orthorhombic GaSc2N3 [Immm] by revTPSS (remark: doubtful: it includes the strain energy of another functional's geometry) -> enthalpy of formation -1.32 eV/atom
monoclinic Zn3MgGe4Te12 [Pm] by HSE06 (remark: doubtful: it includes the strain energy of another functional's geometry) -> energy relative to the composition-weighted average of MgGeTe3 and ZnGeTe3 in their Pm forms 1.107 meV atom⁻¹
CrNi3 [P-6m2] by SevenNet-l3i5 (machine-learned potential) (remark: without LO-TO splitting) -> top zone-centre optical mode 313 cm⁻¹
trigonal Sn3Ge2Si [P3m1], aluminum incorporated on the tin sublattice (Al_Sn) (next to 3 Ge and 1 Sn), 1 in 12 by PBE -> substitutional energy 0.12 eV
WAsBr, sheet, under +2% of biaxial strain in its plane by HSE06 (remark: doubtful) -> electron affinity 4.78 eV
TiHfCN [R3m], neutral Ti vacancy, 28-atom cell, from the pure elements by PET-MAD-S 1.6 (machine-learned potential) -> defect formation energy 5.77 eV
CuPt-ordered Ga2PAs, (11-20)-oriented surface, 8.0 Å film by r2SCAN -> calculated bandgap 1.15 eV; vs lab value: bulk GaP0.5As0.5 (alloy, F-43m): band gap 2.05 eV
wurtzite CdS [P6_3mc], (10-10)-oriented surface, 7.3 Å film by HSE06@PBE -> ionization energy 6.61 eV; vs lab value: CdS (P63mc): ionisation energy 7.21 eV
tetragonal Cu2TiHfGe2 [I4mm], (100)-oriented surface, 3.7 Å film by PBEsol -> average distance from each atom to its closest neighbor 2.521 Å, z_max − z_min of the slab's atomic positions 2.530 Å, closest atom–atom distance 2.461 Å
hexagonal In2TeSe [P6_3mc], sheet, 3 layers by LDA -> cleavage energy 0.16 J/m²
B2PSb [P3m1] by rSCAN -> cell volume per atom 14.8 Å³ per atom
cubic Ge3N4 [I-43d], antimony incorporated on the germanium sublattice (Sb_Ge), 1 in 12 by PBE (remark: doubtful) -> total spin magnetic moment of the cell 0.455 μB, largest local spin magnetic moment μ_spin 0.079 μB
rhombohedral In2PAs [R3m], neutral vacant indium site (Va_In) (next to 1 As and 3 P), 28-atom cell by PBEsol (remark: doubtful: the moment doesn't fit the electron count, so bands are partly filled on this k-mesh) -> total spin magnetic moment of the cell 1.795 μB, largest local spin magnetic moment μ_spin 0.117 μB
monoclinic Al5Ni2 [C2/m] by r2SCAN (remark: doubtful: it includes the strain energy of another functional's geometry) -> enthalpy of formation -0.33 eV/atom
hexagonal Be3BaO4 [P-62c] by RPBE -> calculated maximum gap around the Fermi energy 4.718 eV, calculated ε(lowest unoccupied) − ε(highest occupied) 4.718 eV
GaSb, (10-10) film, about 11 Å thick, with P for the outermost Sb by HSE06@PBE -> calculated direct gap Eg,dir 0.916 eV
monoclinic BiRbO2 [C2/c], (001)-oriented surface, 5.0 Å film by PBEsol -> electron affinity 2.12 eV
BaSrCa2F8 [P2/m] by SevenNet-0+D3(BJ) (machine-learned potential) -> GH 27.08 GPa, Young's modulus E in the Hill approximation 72.01 GPa, highest Γ-point phonon frequency of the simulation cell 350.7 cm⁻¹, energy relative to the composition-weighted average of BaCaF4 and SrCaF4 in their R-3m forms 5.188 meV atom⁻¹, Poisson's ratio (Voigt–Reuss–Hill average) 0.330, vL (polycrystal) 5.186 km/s
orthorhombic MoTa [Cmmm], (100)-oriented surface, 9.6 Å film by EAM (force field) -> surface formation energy 2.49 J/m²
fluorite-type SrCl2 [Fm-3m], (111) surface, 12.0 Å film by PBEsol -> calculated bandgap 5.25 eV; vs lab value: bulk SrCl2 (Fm-3m): band gap 7.5 eV
rhombohedral IrAl [R-3m], (11-20)-oriented surface, 4.2 Å film by r2SCAN -> E_vac − EF 4.35 eV
MgAl2S2Se2 [I41md], neutral Al vacancy, 28-atom cell by PBEsol -> calculated maximum gap around the Fermi energy 1.462 eV, calculated ε(lowest unoccupied) − ε(highest occupied) 0.000 eV
delta-WN, (11-20)-oriented surface, 5.7 Å film by PBEsol -> D(E) averaged from about 0.2 eV below to about 0.2 eV above EF 0.336 states/eV per atom
cubic Si4GeC3 [P-43m], hydrogen incorporated on the carbon sublattice (H_C), 1 in 12 by PBEsol -> substitutional energy -1.27 eV
InGa3AlP5 [R3m], (11-20) surface, 7.8 Å film by PBEsol -> electron affinity 4.22 eV
monoclinic Si7Ge6Sn [Cm], aluminum incorporated on the silicon sublattice (Al_Si) (site 6 of 7), 1 in 21 by PBE -> substitutional energy 0.09 eV
tetragonal Ni2LaB2C [I4/mmm], (100)-oriented surface, 3.8 Å film by r2SCAN+rVV10 -> calculated bandgap 0.00 eV
WMoSe4 [Pmma] by r2SCAN+D3(BJ) -> calculated direct gap Eg,dir 1.338 eV; vs lab value: WMoSe4 (alloy, P63/mmc): smallest direct gap 1.56 eV (optical absorption at room temperature)
rock-salt ScN [Fm-3m], neutral vacant scandium site (Va_Sc), 32-atom cell by PBE -> avg. 1NN radial relaxation around the defect (+ outward, − inward) 0.129 Å, displacement d_max of the most displaced host atom 0.129 Å
wurtzite AlSb, (11-20)-oriented surface, 10.9 Å film by RPBE (remark: doubtful: it includes the strain energy of another functional's geometry) -> surface formation energy 0.40 J/m²
AlB2-type TiB2 [P6/mmm], neutral B vacancy, 24-atom cell, B-rich by r2SCAN -> defect formation energy 3.68 eV
tetragonal Hf2SiAs3 [P-4m2], zirconium incorporated on the hafnium sublattice (Zr_Hf), 12.5% Zr by r2SCAN -> D(E) averaged from about 0.4 eV below to about 0.4 eV above EF 0.281 states/eV per atom